Task: estimate the r²SCAN result for SnWO4 (P213).
Answer: band-gap shift per unit pressure -111 meV/GPa, calculated hydrostatic deformation potential of the gap (dE_g/dlnV) 2.16 eV, calculated change in the smallest direct energy gap per unit volumetric strain 2.06 eV and bulk modulus −V(∂P/∂V) 19.4 GPa
In experiments on it, the bulk modulus is 22.9 GPa (powder, synchrotron XRD in a diamond-anvil cell).

Q: What does r²SCAN give for RbSb(AsO$_{4}$)$_{2}$ (P-3, no. 147)?
A: The band-gap shift per unit pressure is -4.7 meV/GPa, the calculated hydrostatic deformation potential of the gap (dE_g/dlnV) is 0.11 eV, the calculated change in the smallest direct energy gap per unit volumetric strain is -0.40 eV and the bulk modulus −V(∂P/∂V) is 23.3 GPa.

Task: estimate the r²SCAN result for Ca$_{2}$(BO$_{3}$)Cl (P2$_{1}$/c, no. 14).
Answer: band-gap shift per unit pressure 76.8 meV/GPa, calculated hydrostatic deformation potential of the gap (dE_g/dlnV) -5.16 eV, calculated change in the smallest direct energy gap per unit volumetric strain -5.52 eV and bulk modulus −V(∂P/∂V) 67.2 GPa

Task: estimate the r²SCAN result for Mg$_{2}$CoCr$_{3}$S$_{8}$ (R-3m, no. 166).
Answer: band-gap shift per unit pressure -12.1 meV/GPa, calculated hydrostatic deformation potential of the gap (dE_g/dlnV) 1.10 eV, calculated change in the smallest direct energy gap per unit volumetric strain 1.01 eV, logarithmic volume derivative of the magnetic moment 0.37 and bulk modulus −V(∂P/∂V) 91.3 GPa

Q: What does r²SCAN give for LaCu$_{2}$O$_{4}$ (C2/c, no. 15)?
A: The band-gap shift per unit pressure is -6.0 meV/GPa, the calculated hydrostatic deformation potential of the gap (dE_g/dlnV) is 0.91 eV, the calculated change in the smallest direct energy gap per unit volumetric strain is 0.51 eV, the logarithmic volume derivative of the magnetic moment is 0.17 and the bulk modulus −V(∂P/∂V) is 152 GPa.

Task: estimate the r2SCAN+rVV10 result for C$_{6}$H$_{20}$Br$_{2}$N$_{2}$O$_{2}$ (P-1, no. 2).
Answer: band-gap shift per unit pressure 185 meV/GPa, calculated hydrostatic deformation potential of the gap (dE_g/dlnV) -2.99 eV, calculated change in the smallest direct energy gap per unit volumetric strain -2.93 eV and bulk modulus −V(∂P/∂V) 16.2 GPa

Task: estimate the r2SCAN+rVV10 result for CH$_{2}$HgN$_{5}$ (P2$_{1}$/c, no. 14).
Answer: band-gap shift per unit pressure 96.0 meV/GPa, calculated hydrostatic deformation potential of the gap (dE_g/dlnV) -2.26 eV and bulk modulus −V(∂P/∂V) 23.5 GPa

Task: estimate the r²SCAN result for Li$_{4}$SiO$_{4}$ (Cmcm, no. 63).
Answer: band-gap shift per unit pressure 71.8 meV/GPa, calculated hydrostatic deformation potential of the gap (dE_g/dlnV) -7.03 eV, calculated change in the smallest direct energy gap per unit volumetric strain -7.03 eV and bulk modulus −V(∂P/∂V) 97.9 GPa

Q: What does r²SCAN give for Ca$_{11}$Fe$_{2}$N$_{10}$ (Cm, no. 8)?
A: The band-gap shift per unit pressure is -69.4 meV/GPa, the calculated hydrostatic deformation potential of the gap (dE_g/dlnV) is 4.00 eV, the calculated change in the smallest direct energy gap per unit volumetric strain is 4.00 eV, the logarithmic volume derivative of the magnetic moment is 0.24 and the bulk modulus −V(∂P/∂V) is 57.6 GPa.

Q: What does r2SCAN+U give for Mg$_{2}$FeF$_{6}$ (P4$_{2}$/mnm, no. 136)?
A: The band-gap shift per unit pressure is -1.2 meV/GPa, the calculated hydrostatic deformation potential of the gap (dE_g/dlnV) is 0.12 eV, the calculated change in the smallest direct energy gap per unit volumetric strain is 0.13 eV, the logarithmic volume derivative of the magnetic moment is 0.00 and the bulk modulus −V(∂P/∂V) is 107 GPa.

Q: What does r²SCAN give for BaReH$_{9}$ (P6$_{3}$/mmc, no. 194)?
A: The band-gap shift per unit pressure is -38.9 meV/GPa, the calculated hydrostatic deformation potential of the gap (dE_g/dlnV) is 1.30 eV, the calculated change in the smallest direct energy gap per unit volumetric strain is 1.30 eV and the bulk modulus −V(∂P/∂V) is 33.5 GPa.
In the lab, it shows a bulk modulus of 23.9 GPa (powder, X-ray diffraction in a diamond anvil cell to 33 GPa).

Task: estimate the r2SCAN+rVV10 result for C$_{6}$H$_{16}$BrN (P2$_{1}$, no. 4).
Answer: band-gap shift per unit pressure 283 meV/GPa, calculated hydrostatic deformation potential of the gap (dE_g/dlnV) -3.17 eV, calculated change in the smallest direct energy gap per unit volumetric strain -3.48 eV and bulk modulus −V(∂P/∂V) 11.2 GPa

Task: estimate the r2SCAN+rVV10 result for Ba3In2P4 (Pnnm).
Answer: band-gap shift per unit pressure 34.8 meV/GPa, calculated hydrostatic deformation potential of the gap (dE_g/dlnV) -1.42 eV, calculated change in the smallest direct energy gap per unit volumetric strain -1.42 eV and bulk modulus −V(∂P/∂V) 40.9 GPa

Q: What does r²SCAN give for ScAlTeO$_{6}$ (P-31c, no. 163)?
A: The band-gap shift per unit pressure is 27.0 meV/GPa, the calculated hydrostatic deformation potential of the gap (dE_g/dlnV) is -4.80 eV, the calculated change in the smallest direct energy gap per unit volumetric strain is -5.20 eV and the bulk modulus −V(∂P/∂V) is 178 GPa.

Task: estimate the r2SCAN+U result for Ca5Mn4O9 (Cm).
Answer: band-gap shift per unit pressure 20.6 meV/GPa, calculated hydrostatic deformation potential of the gap (dE_g/dlnV) -2.71 eV, calculated change in the smallest direct energy gap per unit volumetric strain -2.77 eV, logarithmic volume derivative of the magnetic moment 0.09 and bulk modulus −V(∂P/∂V) 132 GPa

Q: What does r²SCAN give for alpha-eucryptite (LiAlSiO4) (R3)?
A: The band-gap shift per unit pressure is 37.8 meV/GPa, the calculated hydrostatic deformation potential of the gap (dE_g/dlnV) is -3.73 eV, the calculated change in the smallest direct energy gap per unit volumetric strain is -3.91 eV and the bulk modulus −V(∂P/∂V) is 98.8 GPa.

Task: estimate the r²SCAN result for InW$_{4}$Se$_{8}$ (F-43m, no. 216).
Answer: band-gap shift per unit pressure -8.6 meV/GPa, calculated hydrostatic deformation potential of the gap (dE_g/dlnV) 0.74 eV, calculated change in the smallest direct energy gap per unit volumetric strain 0.94 eV, logarithmic volume derivative of the magnetic moment 0.42 and bulk modulus −V(∂P/∂V) 85.9 GPa

Q: What does r2SCAN+U+rVV10 give for FeCl2·2H2O (C2/m)?
A: The band-gap shift per unit pressure is -37.5 meV/GPa, the calculated hydrostatic deformation potential of the gap (dE_g/dlnV) is 0.96 eV, the calculated change in the smallest direct energy gap per unit volumetric strain is 0.99 eV, the logarithmic volume derivative of the magnetic moment is 0.01 and the bulk modulus −V(∂P/∂V) is 25.6 GPa.

Q: What does r²SCAN give for Ag$_{3}$NbS$_{4}$ (Pmn2$_{1}$, no. 31)?
A: The band-gap shift per unit pressure is -37.8 meV/GPa, the calculated hydrostatic deformation potential of the gap (dE_g/dlnV) is 1.93 eV, the calculated change in the smallest direct energy gap per unit volumetric strain is 2.20 eV and the bulk modulus −V(∂P/∂V) is 51.1 GPa.

Task: estimate the r²SCAN result for Al$_{3}$O$_{4}$F (Cc, no. 9).
Answer: band-gap shift per unit pressure 51.6 meV/GPa, calculated hydrostatic deformation potential of the gap (dE_g/dlnV) -10.5 eV, calculated change in the smallest direct energy gap per unit volumetric strain -10.5 eV and bulk modulus −V(∂P/∂V) 203 GPa

Q: What does r2SCAN+rVV10 give for ZB InAs?
A: The band-gap shift per unit pressure is 90.6 meV/GPa, the calculated hydrostatic deformation potential of the gap (dE_g/dlnV) is -5.41 eV, the calculated change in the smallest direct energy gap per unit volumetric strain is -5.41 eV and the bulk modulus −V(∂P/∂V) is 59.6 GPa.
Experimentally, InAs (F-43m) has a pressure slope of the gap of 100 meV/GPa (zincblende, 300 K) and a bulk modulus of 58 GPa (cubic).

Task: estimate the r²SCAN result for Sr$_{3}$CdIrO$_{6}$ (R-3c, no. 167).
Answer: band-gap shift per unit pressure -7.4 meV/GPa, calculated hydrostatic deformation potential of the gap (dE_g/dlnV) 0.84 eV, calculated change in the smallest direct energy gap per unit volumetric strain 0.76 eV, logarithmic volume derivative of the magnetic moment 0.08 and bulk modulus −V(∂P/∂V) 115 GPa

Task: estimate the r2SCAN+rVV10 result for C$_{6}$H$_{12}$Ga$_{4}$O$_{18}$P$_{6}$ (P-1, no. 2).
Answer: band-gap shift per unit pressure 51.8 meV/GPa, calculated hydrostatic deformation potential of the gap (dE_g/dlnV) -1.95 eV, calculated change in the smallest direct energy gap per unit volumetric strain -1.07 eV and bulk modulus −V(∂P/∂V) 37.7 GPa

Task: estimate the r2SCAN+rVV10 result for C$_{32}$H$_{30}$Si$_{2}$ (P-1, no. 2).
Answer: band-gap shift per unit pressure -89.6 meV/GPa, calculated hydrostatic deformation potential of the gap (dE_g/dlnV) 0.79 eV, calculated change in the smallest direct energy gap per unit volumetric strain 1.38 eV and bulk modulus −V(∂P/∂V) 8.8 GPa

Q: What does r²SCAN give for Sr$_{2}$InRh$_{3}$O$_{8}$ (R3m, no. 160)?
A: The band-gap shift per unit pressure is 7.7 meV/GPa, the calculated hydrostatic deformation potential of the gap (dE_g/dlnV) is -0.98 eV, the calculated change in the smallest direct energy gap per unit volumetric strain is -0.98 eV and the bulk modulus −V(∂P/∂V) is 126 GPa.

Task: estimate the r2SCAN+rVV10 result for Cs$_{2}$Li$_{3}$Br$_{5}$ (C2/m, no. 12).
Answer: band-gap shift per unit pressure 150 meV/GPa, calculated hydrostatic deformation potential of the gap (dE_g/dlnV) -2.71 eV, calculated change in the smallest direct energy gap per unit volumetric strain -2.71 eV and bulk modulus −V(∂P/∂V) 18.1 GPa

Q: What does r²SCAN give for KC3O4N5 (P21/c)?
A: The band-gap shift per unit pressure is -74.2 meV/GPa, the calculated hydrostatic deformation potential of the gap (dE_g/dlnV) is 0.84 eV, the calculated change in the smallest direct energy gap per unit volumetric strain is 0.57 eV and the bulk modulus −V(∂P/∂V) is 11.3 GPa.

Q: What does r²SCAN give for orthorhombic NaNH$_{2}$?
A: The band-gap shift per unit pressure is 145 meV/GPa, the calculated hydrostatic deformation potential of the gap (dE_g/dlnV) is -1.34 eV, the calculated change in the smallest direct energy gap per unit volumetric strain is -1.38 eV and the bulk modulus −V(∂P/∂V) is 9.3 GPa.

Q: What does r²SCAN give for Sb2O(SO4)2 (P41212)?
A: The band-gap shift per unit pressure is -11.6 meV/GPa, the calculated hydrostatic deformation potential of the gap (dE_g/dlnV) is 0.20 eV, the calculated change in the smallest direct energy gap per unit volumetric strain is -0.72 eV and the bulk modulus −V(∂P/∂V) is 17.0 GPa.

Task: estimate the r²SCAN result for ZrV$_{4}$S$_{8}$ (P6$_{3}$/mmc, no. 194).
Answer: band-gap shift per unit pressure -17.2 meV/GPa, calculated hydrostatic deformation potential of the gap (dE_g/dlnV) 1.16 eV, calculated change in the smallest direct energy gap per unit volumetric strain 0.94 eV, logarithmic volume derivative of the magnetic moment 6.08 and bulk modulus −V(∂P/∂V) 67.4 GPa

Q: What does r²SCAN give for HgAs2O6 (P-31m)?
A: The band-gap shift per unit pressure is 30.2 meV/GPa, the calculated hydrostatic deformation potential of the gap (dE_g/dlnV) is -4.07 eV, the calculated change in the smallest direct energy gap per unit volumetric strain is -7.84 eV and the bulk modulus −V(∂P/∂V) is 135 GPa.

Task: estimate the r2SCAN+U result for Ba$_{4}$YFe$_{3}$O$_{12}$ (P-1, no. 2).
Answer: band-gap shift per unit pressure -11.4 meV/GPa, calculated hydrostatic deformation potential of the gap (dE_g/dlnV) 1.23 eV, calculated change in the smallest direct energy gap per unit volumetric strain 2.77 eV, logarithmic volume derivative of the magnetic moment 0.37 and bulk modulus −V(∂P/∂V) 108 GPa